DFT results

monoclinic NbYO4 / DFT-r2SCAN / maximum phonon frequency ω_max at the Gamma point (no NAC): 811 1/cm / frequency of the most intense Raman mode in the 700–1400 cm⁻¹ range: 811 1/cm / differential Raman cross-section per unit volume of the most intense peak between 700 and 1400 cm⁻¹: 358.8 10⁻⁹ per cm and steradian / total Raman efficiency S_tot in the 700–1400 cm⁻¹ window without LO lines: 379.0 10⁻⁹ per cm and steradian / integrated intensity of the strongest Raman peak between 700 and 1400 cm⁻¹ relative to the whole spectrum: 28 % [expt.: highest zone-centre phonon 832 cm⁻¹ (M fergusonite (monoclinic), Raman-active modes only, Raman spectroscopy)]
tetragonal LaOF (space group P4/nmm) / DFT-r2SCAN / maximum phonon frequency ω_max at the Gamma point (no NAC): 490 1/cm / frequency of the most intense Raman mode in the 120–400 cm⁻¹ range: 350 1/cm / differential Raman cross-section per unit volume of the most intense peak between 120 and 400 cm⁻¹: 98.1 10⁻⁹ per cm and steradian / total Raman efficiency S_tot in the 120–400 cm⁻¹ window without LO lines: 253.3 10⁻⁹ per cm and steradian / integrated intensity of the strongest Raman peak between 120 and 400 cm⁻¹ relative to the whole spectrum: 27 %
ScPd2Ga (space group Fm-3m) / DFT-r2SCAN / maximum phonon frequency ω_max at the Gamma point (no NAC): 234 1/cm / lowest optic-mode frequency ω_opt,min: 95 1/cm / ν(Sc) for oscillation in unison with its own images: 217 1/cm
monoclinic InCl3 (space group C2/m) / r2SCAN+rVV10 / maximum phonon frequency ω_max at the Gamma point (no NAC): 289 1/cm / frequency of the most intense Raman mode in the 120–400 cm⁻¹ range: 273 1/cm / differential Raman cross-section per unit volume of the most intense peak between 120 and 400 cm⁻¹: 377.2 10⁻⁹ per cm and steradian / total Raman efficiency S_tot in the 120–400 cm⁻¹ window without LO lines: 478.5 10⁻⁹ per cm and steradian / area of the strongest Raman peak at 120–400 cm⁻¹ normalized to the total area above 50 cm⁻¹ (LO phonons omitted): 73 %
cubic OsV2Si (space group F-43m) / DFT-r2SCAN / maximum phonon frequency ω_max at the Gamma point (no NAC): 339 1/cm / lowest optic-mode frequency ω_opt,min: 211 1/cm / RMS phonon frequency: 238 1/cm
rhombohedral In4Au3La (space group R-3m) / DFT-r2SCAN / maximum phonon frequency ω_max at the Gamma point (no NAC): 132 1/cm / lowest optic-mode frequency ω_opt,min: 22 1/cm / ν(La) for oscillation in unison with its own images: 86 1/cm
brannerite-type V2ZnO6 / DFT-r2SCAN / maximum phonon frequency ω_max at the Gamma point (no NAC): 950 1/cm / differential Raman cross-section per unit volume of the most intense peak between 120 and 400 cm⁻¹: 651.2 10⁻⁹ per cm and steradian / total Raman efficiency S_tot in the 120–400 cm⁻¹ window without LO lines: 2516.2 10⁻⁹ per cm and steradian / integrated intensity of the strongest Raman peak between 120 and 400 cm⁻¹ relative to the whole spectrum: 12 % [expt.: highest zone-centre phonon 914 cm⁻¹ (powder, Raman)]
LaAlNb2O8 (space group P-3m1) / DFT-r2SCAN / maximum phonon frequency ω_max at the Gamma point (no NAC): 946 1/cm
rhombohedral Sb3O6B (space group R3) / r2SCAN+rVV10 / maximum phonon frequency ω_max at the Gamma point (no NAC): 1221 1/cm / frequency of the most intense Raman mode in the 120–400 cm⁻¹ range: 380 1/cm / differential Raman cross-section per unit volume of the most intense peak between 120 and 400 cm⁻¹: 285.0 10⁻⁹ per cm and steradian / total Raman efficiency S_tot in the 120–400 cm⁻¹ window without LO lines: 865.4 10⁻⁹ per cm and steradian / integrated intensity of the strongest Raman peak between 120 and 400 cm⁻¹ relative to the whole spectrum: 24 %
trigonal KAlSe2O8 (space group P-3) / DFT-r2SCAN / maximum phonon frequency ω_max at the Gamma point (no NAC): 981 1/cm / differential Raman cross-section per unit volume of the most intense peak between 120 and 400 cm⁻¹: 60.4 10⁻⁹ per cm and steradian / total Raman efficiency S_tot in the 120–400 cm⁻¹ window without LO lines: 139.5 10⁻⁹ per cm and steradian / integrated intensity of the strongest Raman peak between 120 and 400 cm⁻¹ relative to the whole spectrum: 11 %
orthorhombic VKO3 (space group Pbcm) / DFT-r2SCAN / maximum phonon frequency ω_max at the Gamma point (no NAC): 1001 1/cm / frequency of the most intense Raman mode in the 700–1400 cm⁻¹ range: 972 1/cm / differential Raman cross-section per unit volume of the most intense peak between 700 and 1400 cm⁻¹: 291.6 10⁻⁹ per cm and steradian / total Raman efficiency S_tot in the 700–1400 cm⁻¹ window without LO lines: 336.3 10⁻⁹ per cm and steradian / integrated intensity of the strongest Raman peak between 700 and 1400 cm⁻¹ relative to the whole spectrum: 35 %
monoclinic W2YLiO8 (space group P2/c) / DFT-r2SCAN / maximum phonon frequency ω_max at the Gamma point (no NAC): 920 1/cm / frequency of the most intense Raman mode in the 120–400 cm⁻¹ range: 323 1/cm / differential Raman cross-section per unit volume of the most intense peak between 120 and 400 cm⁻¹: 94.8 10⁻⁹ per cm and steradian / total Raman efficiency S_tot in the 120–400 cm⁻¹ window without LO lines: 302.7 10⁻⁹ per cm and steradian / integrated intensity of the strongest Raman peak between 120 and 400 cm⁻¹ relative to the whole spectrum: 7 %
fergusonite NbLaO4 (space group C2/c) / DFT-r2SCAN / maximum phonon frequency ω_max at the Gamma point (no NAC): 803 1/cm / frequency of the most intense Raman mode in the 120–400 cm⁻¹ range: 321 1/cm / differential Raman cross-section per unit volume of the most intense peak between 120 and 400 cm⁻¹: 262.0 10⁻⁹ per cm and steradian / total Raman efficiency S_tot in the 120–400 cm⁻¹ window without LO lines: 705.2 10⁻⁹ per cm and steradian / integrated intensity of the strongest Raman peak between 120 and 400 cm⁻¹ relative to the whole spectrum: 19 % [expt.: highest zone-centre phonon 803.4 cm⁻¹ (monoclinic fergusonite, powder, 300 K, Raman spectroscopy)]
cubic Co2LiGe (space group Fm-3m) / DFT-r2SCAN / maximum phonon frequency ω_max at the Gamma point (no NAC): 506 1/cm / lowest optic-mode frequency ω_opt,min: 242 1/cm / RMS phonon frequency: 310 1/cm
rhombohedral BiYTe3 (space group R3m) / DFT-r2SCAN / maximum phonon frequency ω_max at the Gamma point (no NAC): 180 1/cm / strongest Raman mode frequency: 107 1/cm / Raman scattering efficiency of the strongest peak above 50 cm⁻¹: 28667.6 10⁻⁹ per cm and steradian / total Raman scattering efficiency above 50 cm⁻¹ (excluding LO modes): 93944.5 10⁻⁹ per cm and steradian / integrated intensity of the strongest Raman peak relative to the total above 50 cm⁻¹ (LO modes excluded): 31 %
orthorhombic SnClF (space group Pnma) / r2SCAN+rVV10 / maximum phonon frequency ω_max at the Gamma point (no NAC): 359 1/cm / frequency of the most intense Raman mode in the 120–400 cm⁻¹ range: 224 1/cm / differential Raman cross-section per unit volume of the most intense peak between 120 and 400 cm⁻¹: 629.5 10⁻⁹ per cm and steradian / total Raman efficiency S_tot in the 120–400 cm⁻¹ window without LO lines: 1053.4 10⁻⁹ per cm and steradian / integrated intensity of the strongest Raman peak between 120 and 400 cm⁻¹ relative to the whole spectrum: 44 %
Sr3GaN3 (space group P63/m) / DFT-r2SCAN / maximum phonon frequency ω_max at the Gamma point (no NAC): 593 1/cm / frequency of the most intense IR-active mode: 379 1/cm / strength of the most intense infrared absorption line normalised to the summed strength of all lines: 44 % / IIR of the most intense line: 2532 km/mol per formula unit / total IR intensity per unit volume: 42.99 km/mol per Å³
monoclinic Cu2SiS3 / DFT-r2SCAN / maximum phonon frequency ω_max at the Gamma point (no NAC): 553 1/cm / frequency of the most intense Raman mode in the 120–400 cm⁻¹ range: 351 1/cm / differential Raman cross-section per unit volume of the most intense peak between 120 and 400 cm⁻¹: 2844.1 10⁻⁹ per cm and steradian / total Raman efficiency S_tot in the 120–400 cm⁻¹ window without LO lines: 9627.1 10⁻⁹ per cm and steradian / integrated intensity of the strongest Raman peak between 120 and 400 cm⁻¹ relative to the whole spectrum: 22 %
trigonal RhLiCs2Cl6 (space group P-3m1) / r2SCAN+rVV10 / maximum phonon frequency ω_max at the Gamma point (no NAC): 355 1/cm / strongest Raman mode frequency: 305 1/cm / Raman scattering efficiency of the strongest peak above 50 cm⁻¹: 274.5 10⁻⁹ per cm and steradian / total Raman scattering efficiency above 50 cm⁻¹ (excluding LO modes): 821.8 10⁻⁹ per cm and steradian / integrated intensity of the strongest Raman peak relative to the total above 50 cm⁻¹ (LO modes excluded): 33 %
monoclinic ScPbBr4F (space group C2/m) / r2SCAN+rVV10 / maximum phonon frequency ω_max at the Gamma point (no NAC): 489 1/cm / frequency of the most intense Raman mode in the 120–400 cm⁻¹ range: 133 1/cm / differential Raman cross-section per unit volume of the most intense peak between 120 and 400 cm⁻¹: 300.2 10⁻⁹ per cm and steradian / total Raman efficiency S_tot in the 120–400 cm⁻¹ window without LO lines: 635.1 10⁻⁹ per cm and steradian / integrated intensity of the strongest Raman peak between 120 and 400 cm⁻¹ relative to the whole spectrum: 25 %
hexagonal SnIrGdH2 (space group P63/mmc) / DFT-r2SCAN / maximum phonon frequency ω_max at the Gamma point (no NAC): 1903 1/cm / lowest optic-mode frequency ω_opt,min: 68 1/cm / ν(H) for oscillation in unison with its own images: 1084 1/cm
orthorhombic AlSeBr (space group Pmn21) / r2SCAN+rVV10 / maximum phonon frequency ω_max at the Gamma point (no NAC): 447 1/cm / frequency of the most intense Raman mode in the 120–400 cm⁻¹ range: 155 1/cm / differential Raman cross-section per unit volume of the most intense peak between 120 and 400 cm⁻¹: 642.6 10⁻⁹ per cm and steradian / total Raman efficiency S_tot in the 120–400 cm⁻¹ window without LO lines: 723.6 10⁻⁹ per cm and steradian / integrated intensity of the strongest Raman peak between 120 and 400 cm⁻¹ relative to the whole spectrum: 52 %
tetragonal LiGe (space group I41/amd) / DFT-r2SCAN / maximum phonon frequency ω_max at the Gamma point (no NAC): 380 1/cm / lowest optic-mode frequency ω_opt,min: 61 1/cm / RMS phonon frequency: 235 1/cm
monoclinic TiSe2O6 (space group P21/c) / DFT-r2SCAN / maximum phonon frequency ω_max at the Gamma point (no NAC): 916 1/cm / differential Raman cross-section per unit volume of the most intense peak between 120 and 400 cm⁻¹: 92.9 10⁻⁹ per cm and steradian / total Raman efficiency S_tot in the 120–400 cm⁻¹ window without LO lines: 513.2 10⁻⁹ per cm and steradian / integrated intensity of the strongest Raman peak between 120 and 400 cm⁻¹ relative to the whole spectrum: 5 %
cubic HoH2 / DFT-r2SCAN / maximum phonon frequency ω_max at the Gamma point (no NAC): 1162 1/cm / lowest optic-mode frequency ω_opt,min: 928 1/cm / ν(H) for oscillation in unison with its own images: 1049 1/cm
tetragonal RhLi4 (space group I4/mmm) / DFT-r2SCAN / maximum phonon frequency ω_max at the Gamma point (no NAC): 564 1/cm / lowest optic-mode frequency ω_opt,min: -223 1/cm
orthorhombic SnBrF (space group Pnma) / r2SCAN+rVV10 / maximum phonon frequency ω_max at the Gamma point (no NAC): 320 1/cm / frequency of the most intense Raman mode in the 120–400 cm⁻¹ range: 156 1/cm / differential Raman cross-section per unit volume of the most intense peak between 120 and 400 cm⁻¹: 1531.9 10⁻⁹ per cm and steradian / total Raman efficiency S_tot in the 120–400 cm⁻¹ window without LO lines: 1770.9 10⁻⁹ per cm and steradian / integrated intensity of the strongest Raman peak between 120 and 400 cm⁻¹ relative to the whole spectrum: 56 %
tetragonal BPS4 (space group I-4) / DFT-r2SCAN / maximum phonon frequency ω_max at the Gamma point (no NAC): 664 1/cm / strongest Raman mode frequency: 414 1/cm / Raman scattering efficiency of the strongest peak above 50 cm⁻¹: 920.7 10⁻⁹ per cm and steradian / total Raman scattering efficiency above 50 cm⁻¹ (excluding LO modes): 3410.0 10⁻⁹ per cm and steradian / integrated intensity of the strongest Raman peak relative to the total above 50 cm⁻¹ (LO modes excluded): 27 %
NaHg2AlBr6 (space group P1) / r2SCAN+rVV10 / maximum phonon frequency ω_max at the Gamma point (no NAC): 406 1/cm / frequency of the most intense Raman mode in the 120–400 cm⁻¹ range: 127 1/cm / differential Raman cross-section per unit volume of the most intense peak between 120 and 400 cm⁻¹: 1045.2 10⁻⁹ per cm and steradian / total Raman efficiency S_tot in the 120–400 cm⁻¹ window without LO lines: 1393.3 10⁻⁹ per cm and steradian / integrated intensity of the strongest Raman peak between 120 and 400 cm⁻¹ relative to the whole spectrum: 55 %
TiTa2SnH2 (space group Pmmm) / DFT-r2SCAN / maximum phonon frequency ω_max at the Gamma point (no NAC): 1610 1/cm / lowest optic-mode frequency ω_opt,min: 84 1/cm / ν(H) for oscillation in unison with its own images: 1304 1/cm
rhombohedral BiYO2Br2 (space group R3m) / DFT-r2SCAN / maximum phonon frequency ω_max at the Gamma point (no NAC): 490 1/cm / strongest Raman mode frequency: 111 1/cm / Raman scattering efficiency of the strongest peak above 50 cm⁻¹: 719.3 10⁻⁹ per cm and steradian / total Raman scattering efficiency above 50 cm⁻¹ (excluding LO modes): 1375.2 10⁻⁹ per cm and steradian / integrated intensity of the strongest Raman peak relative to the total above 50 cm⁻¹ (LO modes excluded): 52 %
cubic MnCa2LiH6 (space group Fm-3m) / DFT-r2SCAN / maximum phonon frequency ω_max at the Gamma point (no NAC): 1688 1/cm / frequency of the most intense IR-active mode: 1565 1/cm / strength of the most intense infrared absorption line normalised to the summed strength of all lines: 60 % / IIR of the most intense line: 4833 km/mol per formula unit / total IR intensity per unit volume: 89.06 km/mol per Å³